Formula; Space group; Case; Theory; Remark; Result; measured
Y3Ti3Al2C2; P4mm; -; PET-OMat-S (machine-learned potential); without LO-TO splitting; top optical phonon 683 cm-1; -
Sr2HfPbO6; C2/m; -; GGA-PBEsol; -; calculated band gap 2.25 eV; -
SrFe2ZrO6; P4/mmm; at 9 GPa; rigid-ion Morse (force field); -; volume 10.7 Å³/atom; -
AgNaO; P4/mmm; at 2.5 GPa; GGA-PBEsol; -; volume 14.7 Å³/atom; AgNaO (I-4m2) at ambient pressure: volume = 17.37 Å³/atom (diffraction)
ScInN2; P-3m1; -; GGA-PBE; doubtful; static permittivity 48.0; -
WTiSi2; P-6m2; -; r²SCAN; -; lowest optical phonon at the zone centre (negative if imaginary) 167.7 cm⁻¹; -
Co2HfSi2; I4/mmm; +0.8% uniaxial strain along [001]; GGA-PBEsol; -; volume 13.0 Å³/atom; -
Sn3GeO8; Immm; +1.5% shear strain between [010] and [100]; HSE06@PBE; -; calculated smallest direct gap 2.426 eV; -
RbKHgO2; I4mm; -1.2% uniaxial strain along [001]; GGA-PBE; -; "lattice constant a 4.150 Å; lattice constant c 14.11 Å; density 4.879 g/cm³; mean distance to the nearest neighbour 2.277 Å; shortest distance from O to its first shell of neighbours 1.997 Å; longest distance from O to its first shell of neighbours 1.999 Å"; -
tetragonal LLTO (LiLaTi2O6); -; -; GGA-PBE; -; volume 11.8 Å³/atom; -
Hf3SnO8; Amm2; +3.6% biaxial strain in the (001) plane; DFT-LDA; -; "lattice constant a 3.642 Å; lattice constant b 7.358 Å; lattice constant c 10.15 Å; density 9.552 g/cm³; mean distance to the nearest neighbour 2.067 Å; shortest distance from Sn to its first shell of neighbours 2.062 Å"; -
PtFe; Pm-3m; on the lattice of NiFe; DFT-LDA; -; calculated band gap 0.00 eV; unstrained PtFe (P4/mmm): band gap = 0 eV (metallic, no gap)
InAsSTe2; -; 2D form; GGA-PBE; -; density of states within about 0.2 eV of the Fermi level 0.124 states/eV per atom; -
Ge2Si; Imm2; at 8 GPa; r²SCAN; -; volume 20.2 Å³/atom; -
alpha-Ta5Si3; -; +0.8% biaxial strain in the (001) plane; r²SCAN; -; "density of states within about 0.4 eV of the Fermi level 0.352 states/eV per atom; energy relative to the unstrained cell 2.738 meV/atom; mean in-plane stress, positive in tension 3.454 GPa"; -
Pb2HfSnO6; Pmm2; -; r²SCAN; -; mean electron mass 0.35 m_e; -
TiNbNi2Si4; P2/m; -; MACE-MPA-0 (machine-learned potential); -; volume 13.6 Å³/atom; -
Ga3AlO6; Cm; -; HSE06@PBE; -; calculated smallest direct gap 4.525 eV; Al0.5Ga1.5O3 (alloy, monoclinic beta, C2/m): band gap = 5.15 eV (film, XPS energy loss onset)
CsCl-type ScRu; -; -; GGA-PBE; -; "lattice constant a 3.213 Å; density 7.309 g/cm³; mean distance to the nearest neighbour 2.783 Å; shortest distance from Ru to its first shell of neighbours 2.783 Å; longest distance from Ru to its first shell of neighbours 2.783 Å"; a = 3.203 Å (experimental lattice constant quoted from earlier work), density = 7.4 g/cm³ (B2)
NaLiTaVO6; R3; +1.2% biaxial strain in the (11-20) plane; PET-OMAD-S+D3(BJ) (machine-learned potential); -; "energy relative to the unstrained cell 2.103 meV/atom; mean in-plane stress, positive in tension 2.646 GPa"; -
Fe4Co5Pt; Cmmm; -0.5% uniaxial strain along [001]; EAM (force field); -; volume 11.5 Å³/atom; -
GeBi2Se2Te2; I-4m2; -; PET-OMat-S (machine-learned potential); -; lowest optical phonon at the zone centre (negative if imaginary) -121.0 cm⁻¹; -
AlCu2InO4; P-3m1; -; GGA-PBEsol; -; "density 5.875 g/cm³; mean distance to the nearest neighbour 1.893 Å; lattice constant a 3.069 Å; lattice constant c 11.54 Å; mean distance from the Al site to its 6 nearest neighbours 1.988 Å"; -
Sr2IrO4; I4/mmm; -; GGA-PBEsol; -; density of states within about 0.2 eV of the Fermi level 0.549 states/eV per atom; -
WMoNi2; Pmm2; +1.6% biaxial strain in the (100) plane; PET-OMat-S (machine-learned potential); -; volume 13.5 Å³/atom; -
Cu2Mn2AsSb; P4mm; +2.4% uniaxial strain along [001], other dimensions held; GGA-PBEsol; not the ground state; "density of states within about 0.2 eV of the Fermi level 0.611 states/eV per atom; spin polarisation near the Fermi level -37.27 %; largest spin moment on one atom 3.591 μB; energy relative to the unstrained cell 4.000 meV/atom; uniaxial stress, positive in tension 3.450 GPa"; -
ScAl3O6; P-3m1; -2% biaxial strain in the (0001) plane; GGA-PBEsol; without LO-TO splitting; top optical phonon 800 cm-1; -
CsFeMo2O8; P-3m1; -; GGA-PBEsol; -; mean electron mass 1.32 m_e; -
Ga3AlP4; Cm; +2% biaxial strain in the (010) plane, other dimensions held; GFN1-xTB (tight binding); -; "energy relative to the unstrained cell 8.814 meV/atom; mean in-plane stress, positive in tension 3.042 GPa"; -
InAlNSb; R3m; -; GGA-PBEsol; -; volume 21.4 Å³/atom; -
CdNiSeTe; Cm; -; r²SCAN; -; calculated band gap 0.00 eV; -
HfSnSe4; P4/mmm; on the lattice of HfVSe4; DFT-LDA; -; calculated band gap 0.00 eV; -